Simulation summary

1. CsCaP3O9 (Pnma): r2SCAN+rVV10 bulk modulus B_0 35 GPa
2. NaUWO6 (P2_1): r2SCAN+U volume per atom 14.0 Å³/atom
3. Li2Mn3B2O7 (Cc), double counting: following, kelvin: 600: PBEsol+DMFT at 600 K share of the density of states projected onto magnetic ions at the poorer gap edge in dynamical mean-field theory (0 if there is no gap or a wide band sets it) 25 %
4. RbYbSe2 (R-3m): r²SCAN max. atomic moment 0.67 μB, μ_0M_s 0.00 T, abs(P(E_F)) 0.0 %, ferromagnetic stabilization energy relative to the lowest competing magnetic order -3 meV per magnetic atom
5. MnF4 (Pna2_1), element: Li: r2SCAN+U average lithium insertion voltage 5.50 V, Li intercalation capacity 194 mAh/g
6. LiVF3 (R3c): r2SCAN+U FM stabilisation energy with both spin configurations on a common structure 1.2 meV per magnetic atom, change in the magnetic energy difference (antiparallel minus parallel) per 1% volume increase -0.01 meV per magnetic atom, (V_↑↑ − V_↑↓)/V_↑↓ 0.00 %, ratio of local moment magnitudes in the ferromagnetic state to those in the antiferromagnetic state 1.00
7. LaYMn2O6 (R3): r²SCAN volume per atom 11.7 Å³/atom
8. V4Zn5 (I4/mmm): r²SCAN volumetric mass density 7.13 g/cm3, cohesive energy per atom 2.98 eV per atom, density of states at the Fermi level 0.55 per eV per atom
9. Hf9Ni4Ge (P6_3/mmc): r²SCAN volume per atom 18.1 Å³/atom
10. delafossite AgLuO2: r²SCAN formation energy from the elements -2.46 eV per atom
11. KAu3Sn2 (Cmcm): r²SCAN volumetric mass density 8.42 g/cm3, formation energy ΔE_cp relative to the most competing phases 75 meV atom⁻¹, cohesive energy per atom 3.14 eV per atom, density of states at the Fermi level 0.40 per eV per atom
12. LiMgGaF6 (P-31c): r²SCAN bulk modulus B_0 97 GPa
13. Ni7Cr2O10 (C2/m): r2SCAN+U volumetric mass density 6.13 g/cm3, formation energy ΔE_cp relative to the most competing phases 42 meV atom⁻¹
14. CuSiO3 (Pmma): r²SCAN volumetric mass density 3.98 g/cm3, formation energy ΔE_cp relative to the most competing phases 51 meV atom⁻¹, cohesive energy per atom 5.48 eV per atom
15. Gd2CuSb4 (P-4m2): r2SCAN+rVV10 volumetric mass density 8.12 g/cm3, formation energy ΔE_cp relative to the most competing phases 0 meV atom⁻¹, cohesive energy per atom 4.21 eV per atom, density of states at the Fermi level 0.35 per eV per atom
16. YB4 (P4/mbm), compare: elements: LDA volume in the local-density approximation 9.71 Å³/atom, E_f (LDA) -0.639 eV per atom [experiment: volume 10.16 Å³/atom (diffraction), formation enthalpy -261.7 kJ/mol (UB4 type, 298 K, reaction calorimetry with Pt)]